Computed values

Task: estimate the SCAN+rVV10 result for Li2AcInSe3S (Cm).
Answer: computed band gap 2.4 eV

Q: What does DFT (PBEsol) give for CsK2BiF6 (R3) (constrained to the CsRb2BiF6 lattice)?
A: The computed band gap is 4.8 eV.

Task: estimate the hybrid DFT (HSE06) result for BaSr3Al8 (P3m1).
Answer: computed band gap 0.0 eV

Q: What does hybrid DFT (HSE06) give for GaAl2P3 (I-4m2) (+2% (001) biaxial strain, out-of-plane dimension fixed)?
A: The computed band gap is 2.2 eV.

Task: estimate the HSE06@PBE result for calcium fluoride (P42/mnm).
Answer: computed band gap 9.0 eV
In the lab, CaF2 (Fm-3m) shows a band gap of 12.0 eV.

Q: What does DFT (r2SCAN) give for Sc3N (R-3c)?
A: The computed band gap is 0.0 eV.

Q: What does hybrid DFT (HSE06) give for TiTa2W3 (Cmm2)?
A: The computed band gap is 0.0 eV.

Q: What does hybrid DFT (HSE06) give for Cu2HgSiSeS2Te (Cm) (ε_[100] = -1%, uniaxial)?
A: The computed band gap is 1.2 eV.

Q: What does hybrid DFT (HSE06) give for MgCd2Zn3O6 (P3m1)?
A: The computed band gap is 1.5 eV.

Task: estimate the hybrid DFT (HSE06) result for Ti4W3Al (Pmmm).
Answer: computed band gap 0.0 eV

Task: estimate the hybrid DFT (HSE06) result for YLiAu4 (R3m) (constrained to the YPdAu4 lattice).
Answer: computed band gap 0.0 eV

Q: What does DFT (r2SCAN) give for Pb4ZnS3Se2 (I4mm)?
A: The computed band gap is 0.6 eV.

Task: estimate the TPSS result for Ta4Al2CN (P-3m1).
Answer: computed band gap 0.0 eV

Task: estimate the DSH result for BaSrPI (R3m).
Answer: computed band gap 2.7 eV

Task: estimate the AM05 result for TiNbO4 (Cmmm).
Answer: computed band gap 0.0 eV

Task: estimate the DFT (LDA) result for La2InGa (Fm-3m).
Answer: computed band gap 0.0 eV